Calculated properties

Task: estimate the vdW-DF3-opt2 result for A15 vanadium-gallium.
Answer: net magnetic moment 0.00 μB per atom

Experiment gives Na5Al3F14 (P4/mnc) a volume of 11.63 Å³/atom (diffraction).
Task: estimate the r²SCAN+rVV10 result for chiolite Na$_5$Al$_3$F$_{14}$.
Answer: volume 11.2 Å³ per atom

When Ba2BiInS5 (Cmc21) is measured, the band gap is 1.55 eV (UV-vis-NIR optical absorption).
Q: What does HISS give for Ba$_2$BiInS$_5$ (Cmc2$_1$) (r2SCAN+rVV10 optimized structure)?
A: The computed band gap is 2.61 eV.

In experiments on Ba2V4Te3O18 (C2/c), the volume is 15.09 Å³/atom (293 K, diffraction).
Task: estimate the optB88-vdW result for Ba$_2$V$_4$Te$_3$O$_{18}$ (C2/c).
Answer: volume 15.1 Å³ per atom

Q: What does r²SCAN give for Bi2Mo3O12 (P21/c) (on the r2SCAN+rVV10 structure)?
A: The electronic permittivity is 5.25.

When CeRhAs (Pnma) is measured, a = 7.535, b = 4.308, c = 7.365 Å (diffraction, on the paper's own axes).
Task: estimate the optB86b-vdW result for CeRhAs (Pnma).
Answer: lattice constant a 7.443 Å, lattice constant b 4.362 Å and lattice constant c 7.302 Å

Q: What does r²SCAN0 give for orthorhombic perovskite SZO (Pnma) (at the r²SCAN equilibrium geometry)?
A: The computed least direct gap is 6.50 eV.

Q: What does B3LYP give for CrP$_4$ (chromium tetraphosphide) (C2/c)?
A: The Debye temperature is 613 K.

Q: What does PBE+D3 give for Sn$_2$P$_2$Se$_6$ (tin selenohypodiphosphate) (P2$_1$/c)?
A: The formation energy is -0.26 eV per atom.

Experiment gives BaF2 (Fm-3m) a bulk modulus of 56.9 GPa (fluorite, ultrasonics).
Task: estimate the revTPSS result for frankdicksonite (barium fluoride).
Answer: bulk modulus 56 GPa

Task: estimate the revPBE+D3 result for Ca$_4$GdO(BO$_3$)$_3$ (gadolinium calcium oxyborate) (Cm) (remark: in its own antiferromagnetic order).
Answer: net magnetic moment 0.00 μB per atom

Q: What does r²SCAN give for BaTe$_4$O$_9$ (C2/c)?
A: The lattice constant a is 19.693 Å, the lattice constant b is 4.550 Å, the lattice constant c is 23.294 Å and the cell angle β is 113.13 degrees.

Experiment gives Pd3P2S8 (P-3m1) a volume of 22.54 Å³/atom (diffraction).
Task: estimate the BLYP result for Pd$_3$P$_2$S$_8$ (palladium thiophosphate) (P$\bar{3}$m1) (remark: it relaxed far from the starting structure).
Answer: volume 55.6 Å³ per atom

Q: What does GGA-PBEsol give for Tl$_4$Ta$_2$S$_{11}$ (P$\bar{1}$)?
A: The lattice constant a is 7.678 Å, the lattice constant b is 8.835 Å, the lattice constant c is 13.168 Å, the cell angle α is 73.09 degrees, the cell angle β is 88.91 degrees and the cell angle γ is 85.88 degrees.

In the lab, LaTe (Fm-3m) shows a bulk modulus of 60.6 GPa.
Task: estimate the RPBE result for NaCl-type lanthanum monotelluride.
Answer: bulk modulus 50 GPa

When Ho (P63/mmc) is measured, the volume is 31.12 Å³/atom (diffraction).
Q: What does MS2 give for hcp Ho (P63/mmc)?
A: The volume is 30.0 Å³ per atom.

Q: What does HSE give for tetragonal barium carbide?
A: The volume is 23.0 Å³ per atom.

Q: What does G₀W₀@r²SCAN give for Rb2In2(Te4O10)(TeO3)2 (P-1) (on the r2SCAN structure)?
A: The computed least direct gap is 5.22 eV.

Measurements on Ta2Al (P42/mnm) find a formation enthalpy of -34.2 kJ/mol (298 K, Knudsen effusion mass spectrometry).
Q: What does HSEsol give for σ-Ta$_2$Al?
A: The formation energy is -0.32 eV per atom.

Task: estimate the AM05 result for GdC$_2$ (gadolinium dicarbide) (I4/mmm) (remark: in its own antiferromagnetic order).
Answer: net magnetic moment 0.00 μB per atom

Experiment gives PtSn (P63/mmc) a volume of 19.81 Å³/atom (diffraction).
Task: estimate the DFT-LDA result for NiAs-type PtSn.
Answer: volume 19.6 Å³ per atom

Q: What does r²SCAN+U give for Co4Nb2O9 (P-3c1)?
A: The formation energy is -2.09 eV per atom.

Measurements on ZrO2 (tetragonal, P42/nmc) find a smallest direct gap of 5.87 eV (film, nanostructure, 5 nm layers in Al2O3 nanolaminate, Al2O3 absorption subtracted, optical transmission and reflection).
Task: estimate the HSE06+D3 result for tetragonal zirconium dioxide.
Answer: computed least direct gap 5.87 eV

In experiments on MgSiP2 (I-42d), the band gap is 2.34 eV (chalcopyrite, UV-vis-NIR transmittance).
Task: estimate the r²SCAN0 result for chalcopyrite magnesium silicon phosphide (I$\bar{4}$2d) (at the r²SCAN equilibrium geometry).
Answer: computed band gap 2.82 eV

Q: What does vdW-DF3-opt2 give for delafossite palladium cobaltate (R$\bar{3}$m)?
A: The volume is 10.3 Å³ per atom.

Q: What does PBE0 give for Co$_3$Al$_2$Si$_3$O$_{12}$ garnet?
A: The spin moment of Co is 2.69 μB.

When CsBi3Se5 (Pnma) is measured, a = 22.74, b = 4.171, c = 12.472 Å (293 K, diffraction, on the paper's own axes).
Task: estimate the GGA-PBE result for CsBi$_3$Se$_5$ (Pnma).
Answer: lattice constant a 23.232 Å and lattice constant c 12.584 Å

Measurements on CaF2 (Fm-3m) find a longitudinal speed of sound of 6.696 km/s (273.1 K, Hill average of single-crystal constants), a transverse speed of sound of 3.64 km/s (isotropic average) and a Debye temperature of 475 K (calorimetric).
Task: estimate the AM05 result for fluorite calcium fluoride.
Answer: longitudinal speed of sound 6.48 km/s, transverse speed of sound 3.54 km/s and Debye temperature 490 K

Experiment gives Ce7Ni3 (P63mc) a bulk modulus of 24.6 GPa (at room temperature, by x-ray diffraction under pressure, on a powder).
Q: What does PBE+D3 give for Ce7Ni3 (P63mc) (remark: it relaxed far from the starting structure)?
A: The bulk modulus is 57 GPa.

In experiments on UB4 (P4/mbm), the volume is 9.96 Å³/atom (diffraction).
Q: What does rVV10 give for UB$_4$ (uranium tetraboride) (P4/mbm)?
A: The volume is 9.9 Å³ per atom.

Task: estimate the r²SCAN+D4 result for perovskite gadolinium scandate.
Answer: spin moment of Gd 6.85 μB

When Co2SiO4 (Pnma) is measured, the formation enthalpy is -1398.7 kJ/mol (orthorhombic, 298 K).
Q: What does r²SCAN0 give for α-cobalt orthosilicate?
A: The formation energy is -2.41 eV per atom.